First-principles data

PBE+D3(BJ) predicts that MgTe [F-43m] has an average volume per atom of 33.7 A^3/atom. Experimentally, MgTe (P63mc) has a volume of 33.00 Å³/atom (diffraction).
PBE+U predicts that K2Ge2Cr2O7 [P1] has an a-axis length of 5.646 Å, a cell length b of 5.716 Å and a c-axis lattice parameter of 8.546 Å.
rev-vdW-DF2 gives ordered In₀.₅Ga₀.₅Se [R3m, #160] (remark: doubtful: the gap is so narrow that the bands may be inverted) a directionally averaged hole effective mass (harmonic mean) of 0.080 mₑ.
LDA predicts that ordered GaSe₀.₅S₀.₅ [P6̄m2, #187] has a directionally averaged hole effective mass (harmonic mean) of 0.257 mₑ.
PBEsol predicts that RuRhCo₂ [Cmmm, #65] (+0.8% biaxial strain in the (001) plane) has an a-axis length of 5.212 Å, a cell length b of 7.152 Å, a c-axis lattice parameter of 2.563 Å, a density of 11.19 g/cm³, a ⟨dNN⟩ of 2.557 Å and a shortest Co–X distance (X in the first shell) of 2.557 Å.
optB86b-vdW gives LiPtCd2 [Fm-3m] a computed bandgap energy of 0.00 eV.
LAK gives TiTaAlC [P-6m2] (remark: doubtful: it includes the strain energy of another functional's geometry) a formation energy from the elements of -0.71 eV/atom.
PBE predicts that Ni₃Cu₃Sn₂ [Pmm2, #25] (-0.5% biaxial strain in the (001) plane) has an a-axis length of 4.287 Å, a cell length b of 5.402 Å, a c-axis lattice parameter of 4.711 Å, a density of 9.196 g/cm³, a ⟨dNN⟩ of 2.607 Å and a shortest Cu–X distance (X in the first shell) of 2.551 Å.
PBEsol gives TiO₂ [Pnma, #62] (remark: doubtful) a directionally averaged hole effective mass (harmonic mean) of 2.432 mₑ. In the lab, TiO2 (anatase, I41/amd) shows a hole mass of 0.8 m_e.
PBE gives PbZrO3 [Amm2] a density of 7.720 g/cm³, a ⟨dNN⟩ of 2.104 Å, an a-axis length of 4.153 Å, a cell length b of 5.914 Å, a c-axis lattice parameter of 6.067 Å and a minimum distance from Pb to any other atom of 2.366 Å. Experiment gives it a = 4.134, b = 5.89, c = 5.897 Å (diffraction, on the paper's own axes). Experiment gives PbZrO3 (Pbam) a density of 8.3 g/cm³.
vdW-DF gives Ti3ReSe8 [P-6m2] (at 0.5 GPa) a density of states within about 0.4 eV of the Fermi energy of 0.438 states/eV per atom.
PBEsol gives ZrCo₃B₂ [P6/mmm, #191] (+2% uniaxial strain along [11-20]) an average volume per atom of 10.1 A^3/atom. Experiment gives unstrained ZrCo3B2 (P6/mmm) a volume of 10.39 Å³/atom (diffraction).
PBE gives WTiCAl [R3m, #160] an average volume per atom of 13.7 A^3/atom.
PBE gives ordered W₀.₅Mo₀.₅ [Cmmm, #65] a density of states within about 0.2 eV of the Fermi energy of 0.539 states/eV per atom and an average electron speed at the Fermi level of 7.542 10⁵ m/s.
PBE gives ψ-Au₃In₂ (-1% uniaxial strain along [11-20]) an average volume per atom of 22.0 A^3/atom.
PBE gives NbO2 [I41/amd] an average volume per atom of 12.0 A^3/atom. Experimentally, NbO2 (I41/a) has a volume of 11.72 Å³/atom (diffraction).
r2SCAN gives Ni₄P₃S₅ [R3, #146] a density of 4.748 g/cm³, a ⟨dNN⟩ of 2.166 Å, an a-axis length of 7.893 Å, a c-axis lattice parameter of 9.491 Å and a mean distance between the phosphorus site and the 4 closest atoms of 2.249 Å.
PBEsol predicts that BaSrZr₂O₆ [P4/mmm, #123] has a density of 5.798 g/cm³, a ⟨dNN⟩ of 2.244 Å, an a-axis length of 4.162 Å, a c-axis lattice parameter of 8.323 Å and a mean distance between the zirconium site and the 6 closest atoms of 2.081 Å.
PBEsol gives TaNbO5 [Pmm2] (+1.8% shear strain between [010] and [100]) an elastic strain energy of 0.287 meV/atom and a σ_shear of 0.361 GPa.
WC predicts that tetragonal PbTiO₃ [P4mm, #99] (-2% biaxial strain in the (001) plane) has a computed bandgap energy of 1.74 eV.
MACE-MPA-0 (machine-learned potential) gives MoRe₃ [Pmm2, #25] an average volume per atom of 15.4 A^3/atom.
PBEsol predicts that TaWMoAs₃ [P3m1, #156] has a c-axis resistivity–mean free path product of 11.07 10⁻¹⁶ Ω m².
r2SCAN gives CaCdMn₂Bi₄ [Pmm2, #25] a density of states within about 0.2 eV of the Fermi energy of 0.318 states/eV per atom and a largest on-site spin moment of 4.164 Bohr magnetons.
LDA predicts that K₂NaAlF₆ [Fm3̄m, #225] (-2.25% biaxial strain in the (111) plane) has an average volume per atom of 12.0 A^3/atom. Experiment gives unstrained K2NaAlF6 (Fm-3m) a volume of 13.36 Å³/atom (diffraction).
PW91 predicts that ordered Sc₀.₇₅Ga₀.₂₅N [C2/c, #15] has a computed bandgap energy of 0.69 eV.
LDA gives Ba3Ti2SnO9 [Cmmm] (at 10 GPa) a directionally averaged hole effective mass (harmonic mean) of 1.095 mₑ.
PBEsol predicts that TaNb₃AsP₃ [Pmm2, #25] (+1.5% uniaxial strain along [100], other dimensions held) has an elastic strain energy of 3.571 meV/atom and a longitudinal stress in uniaxial tension (+) or compression (−) of 5.021 GPa.
r2SCAN predicts that ordered Ta₀.₂₅Nb₀.₇₅N [Cmmm, #65] has a density of states within about 0.2 eV of the Fermi energy of 0.451 states/eV per atom.
r2SCAN predicts that LuV₄Ag₃O₁₂ [C2/m, #12] has a computed lowest unoccupied minus highest occupied band energy on the Brillouin-zone sampling grid (can exceed the band gap, 0 if smaller than 0.1 eV) of 0.00 eV.
TASK gives WMo₃S₆Se₂ [Cm, #8] a computed bandgap energy of 1.05 eV.
LDA gives GaYP₂ [P3m1, #156] a formation energy from the elements of -0.56 eV/atom.
PET-OMAD-S (machine-learned potential) gives Sc₂Pt₈GaSb [R3m, #160] (at 6 GPa) an average volume per atom of 16.8 A^3/atom.